Simulation summary

In2Al3P4As (space group R3m) by PBE0 → theoretical band-gap energy 2.07 eV
ordered FrAuSe0.75S0.25 (space group Imm2), at 3 GPa by PBEsol (remark: without LO-TO splitting) → ω_max(Γ) 344 cm⁻¹
γ-tellurium dioxide, -3.6% uniaxial strain along [100] by MS0 → theoretical band-gap energy 3.19 eV [measured: unstrained TeO2 (P41212): band gap 3.58 eV (powder, 295 K, diffuse reflectance)]
K2CdThTe2S2 (space group P2/m) by r2SCAN → V/N 32.3 Å³ per atom
MgCu2HfTe4 (space group I-42m) by AK13 (remark: doubtful) → ⟨ε∞⟩ 7.808, long-wavelength index of refraction (isotropic average) 2.794
FeTe (iron telluride) (space group P6_3/mmc) by LDA → magnetization M 1.06 μB/atom
Ni2CuAl3 (space group Cmmm) by HSE06 → formation energy per atom -0.57 eV/atom
Ti2GaC (space group R-3m) by HSE06 → theoretical band-gap energy 0.00 eV
ordered Ta1.5Nb2.5Au (space group Amm2), at 4 GPa by N12 → V/N 17.1 Å³ per atom
ScInCl4Br2 (space group C2) by LDA → highest zone-center phonon frequency of the computed cell 324.5 cm⁻¹
V2Cr3 (space group I4/mmm) by r2SCAN → density of electronic states g(E) within roughly 0.4 eV on either side of the Fermi level 0.759 states/eV per atom
ordered CdBr1.5Cl1.5 (space group C2), at 1.5 GPa by r2SCAN (remark: without LO-TO splitting) → ω_max(Γ) 264 cm⁻¹
Ra2LaMoO6 (space group Fm-3m), -1.5% biaxial strain in the (001) plane, other dimensions held by PET-MAD-S 1.6 (machine-learned potential) → strain energy Es 11.02 meV/atom, mean in-plane stress σ∥ (positive = tensile) -4.819 GPa
ZrPd3 (space group Pm-3m) by optB88-vdW (remark: without LO-TO splitting) → ω_max(Γ) 195 cm⁻¹
CuIn3P2Se2 (space group P-4m2) by HSE06 → theoretical smallest direct gap 0.887 eV
MgYRh4 (space group F-43m) by PET-OMAD-S (machine-learned potential) → softest optical mode frequency at q = 0 (negative if unstable) 48.45 cm⁻¹
LaPd2Ga (space group R-3m), on the lattice of LaPd2Sn by r2SCAN → electrical resistivity at 300 K 28.2 μΩ-cm
MnCu2Al (space group Fm-3m), on the lattice of MnNi2Al by HSE06 → softest optical mode frequency at q = 0 (negative if unstable) 161.8 cm⁻¹
CsNa2F3 (space group Immm) by HSE06+BSE → binding energy of the lowest zero-momentum exciton 1.515 eV, photon energy of the first optically allowed exciton resonance 6.265 eV, BSE refractive index at 589 nm 1.545
zinc-blende ZnS (space group F-43m), -1% biaxial strain in the (110) plane by LDA+U → V/N 17.5 Å³ per atom [measured: unstrained ZnS (F-43m): volume 19.78 Å³/atom (diffraction)]
ordered Cu2Sn0.5Ge0.5S3 (space group Cm) by r²SCAN+D3(BJ)-ATM → V/N 18.9 Å³ per atom
Ga2AlP2As (space group Imm2), +1% biaxial strain in the (010) plane by rSCAN → theoretical smallest direct gap 2.080 eV
Pb3Sn2S4Se (space group R3m) by PET-OMAD-S (machine-learned potential) → formation energy per atom -0.51 eV/atom
Na2PbGeS4 (space group I-42m) by r²SCAN+rVV10+SOC → electron band mass 1.40 mₑ